At the DFT (r2SCAN) level, spinel Rh<sub>2</sub>MnO<sub>4</sub> shows a lattice constant a of 8.619 Å, a density of 6.737 g/cm³ and a mean distance to the nearest neighbour of 2.047 Å. In the lab, it shows a = 8.613 Å (spinel).
At the DFT (LDA) level, cesium strontium bromide [#62] shows an energy of formation of -2.46 eV/atom.
At the GFN1-xTB (tight binding) level, GaAlAs<sub>2</sub> [#1] shows a volume of 22.8 Å³/atom.
At the HSE06@PBE level, potassium hexafluoromolybdate(III) [#225] (pressure: 5 GPa) shows a net moment of 0.30 μB/atom.
According to SevenNet-0 (machine-learned potential), MnFe2Co [P3m1] has a lowest optical phonon at the zone centre (negative if imaginary) of 92.52 cm⁻¹.
At the DFT-PBEsol level, HInO2 [Pnnm] (on the lattice of HGaO2) shows a mean electronic relative permittivity of 3.887 and a long-wavelength refractive index (mean over directions) of 1.972.
According to rSCAN, Sn<sub>3</sub>GeO<sub>8</sub> [#3] (uniaxial strain ε = +1% along [010]) has a volume of 11.2 Å³/atom.
According to DFT (r2SCAN), Mg<sub>4</sub>GeSiO<sub>8</sub> [#156] (uniaxial strain ε = +1.6% along [0001]) has a volume of 10.7 Å³/atom.
According to DFT-PBE, Sn<sub>4</sub>MnTi [#180] has a largest spin moment on one atom of 2.930 μB.
At the revTPSS level, AlInN<sub>2</sub> [#8] ((001) biaxial strain, ε = +1.6%) shows a mean electron mass of 0.14 m_e.
At the Tersoff (force field) level, GeSi2 [Cm] (+0.8% uniaxial strain along [010]) shows a volume of 23.1 Å³/atom.
According to CHGNet 0.3.0 (machine-learned potential), a 2D sheet of PtZrSe<sub>3</sub>Te (both in-plane lattice constants changed by -1%) has an energy relative to the unstrained cell of 0.494 meV/atom and a mean in-plane stress, positive in tension of -0.177 N/m.
According to MACE-MPA-0 (machine-learned potential), Al<sub>2</sub>CaSrO<sub>6</sub> [#123] (uniaxial strain ε = -1.5% along [001]) has an energy relative to the unstrained cell of 1.359 meV/atom and a uniaxial stress, positive in tension of -2.669 GPa.
At the PET-OMat-S (machine-learned potential) level, ZnCd<sub>2</sub>MgSe<sub>4</sub> [#82] ((001) biaxial strain, ε = -2.4%) shows an energy relative to the unstrained cell of 5.330 meV/atom and a mean in-plane stress, positive in tension of -1.319 GPa.
At the DFT-PBEsol level, Ag<sub>6</sub>S<sub>2</sub>HCl [#5] shows a density of 6.695 g/cm³, a lattice constant b of 6.459 Å, a lattice constant c of 8.414 Å, a β of the conventional cell of 93.99 ° and a mean distance from the Ag site to its first shell of neighbours of 2.363 Å.
At the WC level, ZnPbS2 [P4/mmm] shows a density of states within about 0.2 eV of the Fermi level of 0.195 states/eV per atom and a mean Fermi velocity of 7.166 10⁵ m/s.
At the r2SCAN+D3(BJ) level, In<sub>4</sub>TeSe<sub>2</sub>S [#156] shows a mean electron mass of 0.12 m_e.
At the DFT-PBE level, BaSrCl4 [P4/mmm] shows a static permittivity of 8.7.
At the DFT (r2SCAN) level, L12 Pt<sub>3</sub>Pd ([110]–[001] shear strain: +3.6%) shows a density of states within about 0.2 eV of the Fermi level of 1.699 states/eV per atom, an energy relative to the unstrained cell of 4.462 meV/atom and a shear stress of 2.652 GPa.
According to LDA+U, Ce2NiZrO6 [Fm-3m] has a net moment of 0.40 μB/atom.
According to DFT-PBE, SnSiO<sub>4</sub> [#164] has a hole mass (harmonic mean over directions) of 2.421 m_e.
According to PBE+D3(BJ), InB<sub>3</sub>N<sub>2</sub>P<sub>2</sub> [#156] has a volume of 12.6 Å³/atom.
According to DFT-PBE, SrMn2As2 [P-3m1] has a net moment of 0.00 μB/atom.
According to DFT-PBEsol, CrNbN2 [R-3m] (at 15 GPa) has a volume of 9.0 Å³/atom.
At the DFT (r2SCAN) level, a 2D sheet of Ga<sub>4</sub>Se<sub>3</sub>S shows a mean electron mass of 0.25 m_e.
At the PET-OMat-S (machine-learned potential) level, Ge2BiSbTe5 [P1] (P1 order with 56% unlike pairs) shows a bulk modulus of 19 GPa.
At the DFT (LDA) level, V2SeTe3 [P3m1] (remark: doubtful: it includes the strain energy of another functional's geometry) shows an energy of formation of -0.37 eV/atom.
At the DFT-PBE level, L10 CoPt [P4/mmm] (no spin) shows a volume of 13.0 Å³/atom. When CoPt (P4/mmm) is measured, the volume is 13.34 Å³/atom (diffraction).
According to DFT-PBE, Al<sub>2</sub>ScLaO<sub>6</sub> [#121] (remark: doubtful: it includes the strain energy of another functional's geometry) has an energy of formation of -3.13 eV/atom.
According to PET-OMat-S (machine-learned potential), Sc<sub>2</sub>BeP<sub>2</sub>Se [#187] has a volume of 22.4 Å³/atom.
According to PBE+D3(BJ), FePSe3 [R-3] (at 3 GPa) (remark: doubtful) has a volume of 17.5 Å³/atom. In the lab, FePSe3 (R3) at ambient pressure shows a volume of 22.43 Å³/atom (diffraction).
According to DFT-PBEsol, Cd<sub>3</sub>BeS<sub>2</sub>Se<sub>2</sub> [#156] ((11-20) biaxial strain, ε = -0.5%) has a hole mass (harmonic mean over directions) of 0.348 m_e, an energy relative to the unstrained cell of 0.410 meV/atom and a mean in-plane stress, positive in tension of -0.458 GPa.